DFT results

At the PBE+D3(BJ) level, MgO₂Zn [#166] shows a computed E_g of 2.64 eV. In experiments on MgO2Zn (alloy, P63mc), the band gap is 4.5 eV (film).
At the GGA-PBEsol level, silicon dioxide [#9] (uniaxial [100] strain of -1.5%) shows an electron effective mass of 0.56 m_0. When SiO2 (amorphous) is measured, the electron mass is 0.5 m_e (film, tunnelling effective mass, thermally grown thin oxide, Fowler-Nordheim tunnelling).